{"formula": "Hg2Ag2LaMg", "sg": "P-3m1, No. 164", "xc": "PET-MAD-S 1.6 (machine-learned potential)", "Hill-averaged shear modulus G_H [GPa]": 13.88, "E_VRH [GPa]": 38.84, "c11 [GPa]": 104.2, "c12 [GPa]": 67.30, "c13 [GPa]": 42.21, "c33 [GPa]": 80.35}
{"formula": "PbIn2CaBr6", "sg": "R3, No. 146", "xc": "r²SCAN", "remark": "without LO-TO splitting", "highest phonon wavenumber at q = 0 (without LO–TO splitting) [cm^-1]": 182}
{"formula": "Pb2BaS3", "sg": "P-3m1, No. 164", "xc": "GGA-PBEsol", "effective mass of electrons [m0]": 0.23}
{"formula": "ZnHf", "sg": "P4/nmm, No. 129", "xc": "MACE-MPA-0 (machine-learned potential)", "remark": "without LO-TO splitting", "highest phonon wavenumber at q = 0 (without LO–TO splitting) [cm^-1]": 149}
{"formula": "HfIn2Br2I4", "sg": "C2/m, No. 12", "xc": "HSE06", "theoretical E_g (direct) [eV]": 2.950}
{"formula": "Au5InSb", "sg": "P4/mmm", "xc": "optB86b-vdW", "heat of formation [eV/atom]": -0.02}
{"formula": "La3SbAs2", "sg": "Immm, No. 71", "xc": "WC", "volume per atom [Å³ per atom]": 30.4}
{"formula": "TaWMo2As4", "sg": "Pmm2", "xc": "PET-MAD-S 1.6 (machine-learned potential)", "lowest zone-center optical phonon frequency (negative if imaginary) [cm^-1]": 87.25}
{"formula": "rutile-type ZrO2", "sg": "P4_2/mnm, No. 136", "xc": "r²SCAN", "remark": "without LO-TO splitting", "highest phonon wavenumber at q = 0 (without LO–TO splitting) [cm^-1]": 778, "measured": "ZrO2 (monoclinic, P21/c): highest zone-centre phonon = 753 cm⁻¹ (powder, Raman spectroscopy)"}
{"formula": "AlBaSr2", "sg": "P4mm, No. 99", "xc": "HSE06", "volume per atom [Å³ per atom]": 45.8}
{"formula": "Ta2N", "sg": "P63/mmc", "case": "on the lattice of Mo2N", "xc": "GGA-PBEsol", "remark": "without LO-TO splitting", "highest phonon wavenumber at q = 0 (without LO–TO splitting) [cm^-1]": 726}
{"formula": "ordered PtIn0.2Al0.8", "sg": "P4/mmm, No. 123", "xc": "TM", "average DOS within approximately ±0.2 eV of the Fermi level [states/eV per atom]": 0.295}